In$_{2}$SmLu (Fm$\bar{3}$m) / MACE-MPA-0 (machine-learned potential) (remark: not the ground state) / volume per atom 26.8 Å3/atom
GaInNAs (R3m), +1% biaxial strain in the (11-20) plane / DFT (LDA) / volume per atom 18.5 Å3/atom
TaNbN2 (P-3m1), P-3m1 order with 25% unlike pairs / DFT-PBEsol / volume per atom 10.4 Å3/atom
Y2Sc2AlN5 (Cm) / PET-MAD-S 1.6+D3(BJ) (machine-learned potential) / volume per atom 12.2 Å3/atom
ordered Hg$_{0.25}$Cd$_{0.75}$S$_{0.5}$Se$_{0.5}$ (P3m1) / Stillinger-Weber (force field) / volume per atom 26.3 Å3/atom
Zn$_{2}$MgO$_{3}$ (R3), at 5 GPa / DFT-PBEsol / volume per atom 11.5 Å3/atom
Mn$_{3}$Li$_{4}$O$_{6}$ (P1) / PBE+U / volume per atom 10.6 Å3/atom
ordered Sn$_{0.25}$Ge$_{0.75}$ (P6$_{3}$mc), -1% biaxial strain in the (0001) plane / GFN1-xTB (tight binding) / volume per atom 25.9 Å3/atom
hcp Li (P6$_{3}$/mmc), +1% uniaxial strain along [11-20] / optB88-vdW / volume per atom 19.8 Å3/atom [experiment: unstrained Li (P63/mmc): volume 21.34 Å³/atom (78 K, diffraction)]
ordered InAs$_{0.5}$Sb$_{0.5}$ (P4/mmm) / DFT-PBE / volume per atom 26.8 Å3/atom
Zr2TiO6 (P-3m1) / MACE-MPA-0 (machine-learned potential) / volume per atom 10.8 Å3/atom
cubic NbCaO$_{3}$ / MACE-MPA-0 (machine-learned potential) / volume per atom 13.2 Å3/atom
CaSrRu2O6 (Fm-3m) / DFT-PBEsol / volume per atom 11.7 Å3/atom
inverse spinel Ga$_{2}$MgO$_{4}$ (Imma), -1.6% uniaxial strain along [010] / DFT-r2SCAN / volume per atom 10.0 Å3/atom
ordered In$_{0.2}$Ga$_{0.4}$Al$_{0.4}$As (Cm) / DFT-PBE / volume per atom 24.7 Å3/atom
In3P2As (I-4m2), -1.6% biaxial strain in the (100) plane / DFT-r2SCAN / volume per atom 26.1 Å3/atom